Computed values

formula	symmetry	system	method	remark	result	measured
GeSi₄C	Imm2, orthorhombic	-	DFT-r2SCAN	-	electronic DOS in a window of about ±0.2 eV centered on the Fermi energy 0.024 states/eV per atom	-
Ta₅Ge₃	I4/mcm, tetragonal	+1% (001) biaxial strain	PET-OMAD-S (machine-learned potential)	-	energy relative to the unstrained structure 3.362 meV per atom; mean in-plane stress σ∥ (positive = tensile) 3.261 GPa	-
In2GaP3	P3m1	-	DFT-r2SCAN	-	mean atomic volume 23.9 Å³ per atom	-
Ga3AlN3P	P3m1	-	PBE+D3	-	electronic DOS in a window of about ±0.4 eV centered on the Fermi energy 0.059 states/eV per atom	-
SnO	Fm-3m	-	MACE-MPA-0 (machine-learned potential)	doubtful: it includes the strain energy of another functional's geometry	formation enthalpy -0.91 eV per atom	SnO (P4/nmm): formation enthalpy -285.8 kJ/mol (298 K)
TaNbS4	-	sheet	rSCAN	-	electronic DOS in a window of about ±0.2 eV centered on the Fermi energy 0.715 states/eV per atom	-
SnSi₂Ge₃	Imm2, orthorhombic	-	optB88-vdW	-	mean atomic volume 24.5 Å³ per atom	-
HfMoTi₂O₈	P422, tetragonal	-	DFT-PBE	-	mean atomic volume 10.3 Å³ per atom	-
Cs2RbI3	I4/mmm	+3% uniaxial strain along [001]	DFT-PBEsol	without LO-TO splitting	highest phonon wavenumber at q = 0 (without LO–TO splitting) 71 cm-1	-
Sc₂Ge₂Te₅	P3̄m1, trigonal	-	DFT (LDA)	-	B0 41 GPa	-
ordered OsGe₀.₂₅Si₀.₇₅	R3, rhombohedral	-	MACE-MPA-0 (machine-learned potential)	-	mean atomic volume 14.0 Å³ per atom	-
ordered Ge₀.₅Si₁.₅C₃	Cm, monoclinic	-2% (001) biaxial strain	MACE-MPA-0 (machine-learned potential)	doubtful: it relaxed to a cell whose proportions differ from the given one's by over 8%	mean atomic volume 10.1 Å³ per atom	-
CuBiSe2	R-3m	-	DFT-r2SCAN	-	formation enthalpy -0.21 eV per atom	CuBiSe2 (phase not stated): formation enthalpy -105.9 kJ/mol (298 K, EMF)
MgPb	R3̄m, rhombohedral	-	DFT-PBE	-	N(EF) 0.315 states/eV per atom; G_VRH 13.76 GPa; E_VRH 36.76 GPa; elastic stiffness constant C11 56.49 GPa; elastic stiffness constant C12 27.59 GPa; elastic stiffness constant C13 28.01 GPa	-
PbSiGeC	R3m, rhombohedral	-	PET-OMAD-S (machine-learned potential)	-	formation enthalpy 0.60 eV per atom	-
ordered In₀.₅Ga₀.₅As	R3̄m, rhombohedral	-1.6% (0001) biaxial strain	PET-OMat-S (machine-learned potential)	-	mean atomic volume 21.4 Å³ per atom	-
Pb₆C₅	C2/m, monoclinic	-	MACE-MPA-0 (machine-learned potential)	-	B0 71 GPa	-
VNb₂N₃	P6̄m2, hexagonal	-	DFT-PBEsol	-	calculated energy band gap 0.00 eV	-
YAl₄BN₆	P3m1, trigonal	-	HSE06@PBE	-	calculated energy band gap 3.15 eV	-
VMnP₂S₆	C2, monoclinic	-	r²SCAN+rVV10	doubtful: it includes the strain energy of another functional's geometry	formation enthalpy -0.80 eV per atom	-
Zn₂PbP₂	P4̄m2, tetragonal	-	DFT-PBE	-	crystal density 6.601 g/cc; mean distance to the closest neighbouring atom 2.622 Å; lattice parameter a 3.585 Å; c 7.828 Å; average distance from the Zn site to its 5 nearest neighbors 2.558 Å	-
Au₂Bi	P6₃/mmc, hexagonal	under 1.5 GPa	DFT-r2SCAN	-	mean atomic volume 21.6 Å³ per atom	Au2Bi (Fd-3m) at ambient pressure: volume 20.87 Å³/atom (diffraction)
TaTi₃Si₄	Pmmm, orthorhombic	-1% uniaxial deformation along [001]	DFT-PBEsol	-	electronic DOS in a window of about ±0.2 eV centered on the Fermi energy 0.593 states/eV per atom; energy relative to the unstrained structure 0.704 meV per atom; σ_uniaxial (tensile > 0) -1.399 GPa	-
AlBNP	P6̄m2, hexagonal	-	PBE+D3(BJ)	doubtful: the gap is so narrow that the bands may be crossed or inverted	calculated energy band gap 0.14 eV	-